* Ag5InSnSb (Pmm2), +3% biaxial strain in the (001) plane: PET-OMAD-S (machine-learned potential) V/N 19.9 Å³ per atom
* ordered WSe0.25Te1.75 (Pm, No. 6): DFT-LDA (remark: doubtful: it includes the strain energy of another functional's geometry) formation energy per atom -0.09 eV per atom
* Pb3C2Ge (P3m1, No. 156), under 1 GPa pressure: PBEsol+SOC V/N 21.5 Å³ per atom
* AgCu (P4/mmm, No. 123): EAM (force field) Hill-averaged shear modulus G_H 46.14 GPa, Hill-averaged Young's modulus 124.5 GPa, elastic stiffness constant C11 272.9 GPa, elastic stiffness constant C12 71.16 GPa, elastic stiffness constant C13 109.8 GPa, elastic stiffness constant C33 149.1 GPa
* BiAlO3 (R3m): PET-OMat-S (machine-learned potential) V/N 11.5 Å³ per atom
* YGa3N4 (Pm, No. 6): DFT (PBE) calculated energy band gap 1.16 eV
* InNiHfF7 (Cmcm): r2SCAN meta-GGA net magnetic moment μ 0.20 μ_B/atom
* Hf2Ta3MoC6 (Cm): MACE-MPA-0 (machine-learned potential) min. optical phonon freq. at Γ (imag. as negative) 66.94 1/cm
* YAl3O6 (R3, No. 146), +2.4% strain along [0001], no Poisson relaxation: DFT (PBEsol) calculated energy band gap 4.95 eV
* SnCdO2 (Cm, No. 8), biaxial ε_∥ = -1.5%, (010) plane: rev-vdW-DF2 cell parameter a 4.678 angstrom, unit cell dimension b 4.688 angstrom, c lattice constant 11.20 angstrom, mass density 7.130 g/cm^3, mean nearest-neighbour distance 2.245 angstrom, shortest Sn–neighbor distance in the first coordination shell 2.162 angstrom
* Cd3S2Te (P3m1, No. 156): Stillinger-Weber (force field) incompressibility 53 GPa
* ordered AlAs0.25Sb0.75 (Amm2, No. 38): r2SCAN meta-GGA calculated minimum direct band gap 0.842 eV
* GeBiInSe4, isolated sheet: DFT (PBE) conduction band minimum below the vacuum level 4.99 eV
* SiSn (Fm-3m): r2SCAN meta-GGA D(E) averaged from about 0.2 eV below to about 0.2 eV above E_F 0.512 states/eV per atom, average electron speed at the Fermi level 12.93 10⁵ m/s, energy per atom referenced to the C222 structure 4.50 meV/atom
* wurtzite gallium monoarsenide: r2SCAN meta-GGA calculated energy band gap 0.97 eV; vs measured: GaAs (F-43m): band gap 1.42 eV (296 K, photoluminescence peak)
* Ge4SSe2Te (Pm, No. 6): rVV10 incompressibility 27 GPa